Simulation summary

* Hf₂S₆Sn (#164): r2SCAN+D3(BJ) calculated largest eigenvalue gap in the neighborhood of the Fermi level 1.380 eV, calculated gap between the highest occupied and lowest unoccupied levels 1.380 eV
* ordered CaI₁.₂₅Br₀.₇₅ (#8): HSE06@PBE calculated band-gap energy 4.78 eV
* Zn3STe2 (P3m1), Bi substituting for Te (site 2 of 2), 12.5% Bi: HSE06 (remark: doubtful: a missing or small moment may come from starting with too little spin, or none) calculated largest eigenvalue gap in the neighborhood of the Fermi level 0.470 eV, calculated gap between the highest occupied and lowest unoccupied levels 0.000 eV, total spin magnetic moment of the cell 0.000 μB, largest atomic spin magnetic moment 0.000 μB
* Na₃S₃SbSe (#160), Ti-on-Sb substitution (TiSb), 1 out of 4: PBE energy of substitution -2.15 eV
* C₃GeSi₃Sn (#156): r2SCAN volume 14.0 Å³ per atom
* AlAsGa₂P₂ (112̄0) surface (#156), 3.9 Å slab: RPBE conduction band minimum below the vacuum level 3.44 eV
* Cd₂HgS₂Se (112̄0) surface (#156), 6.3 Å slab: PBE+D4 VBM depth below vacuum 5.60 eV
* Mo₃NbS₇Se (#156), neutral Nb antisite on the Mo site (NbMo) (site 2 of 3), 36-atom supercell, referenced to the pure elements: PBE+D3(BJ) formation energy -0.61 eV
* ordered Hf₀.₂₅Ti₀.₇₅ (100) surface (#44), 7.5 Å slab: PBE work function Φ 2.63 eV
* graphite (C) (#194), two-dimensional crystal, layer number N = 1: PBEsol (remark: doubtful) work function Φ 4.33 eV [experiment: C (graphene monolayer, P63/mmc): work function 4.65 eV (monolayer, ultraviolet photoemission spectroscopy)]
* AgMg₂, film with its surfaces parallel to the (001) planes, roughly 10 Å in thickness, outermost Mg sites occupied by Li: optB88-vdW work function Φ 2.84 eV
* Al₂GaP₃ (112̄0) surface (#156), 5.8 Å slab: PBEsol conduction band minimum below the vacuum level 5.15 eV
* NbS₂ (#166), two-dimensional crystal, 2L: r2SCAN+rVV10 N(E) within ~0.2 eV of EF 0.559 states/eV per atom
* As₂Ga₃Sb (#156), S-on-Sb substitution (SSb) (site 2 of 2), 1 out of 6: PET-MAD-S 1.6 (machine-learned potential) energy of substitution -0.58 eV
* SiTa₂ (#140), As-on-Si substitution (AsSi), 1 out of 8: LDA (remark: doubtful: it includes the strain energy of another functional's geometry) energy of substitution 0.83 eV
* BiSb (112̄0) surface (#160), 8.8 Å slab: PBEsol (remark: doubtful: it includes the strain energy of another functional's geometry) γ_surf 0.41 J/m^2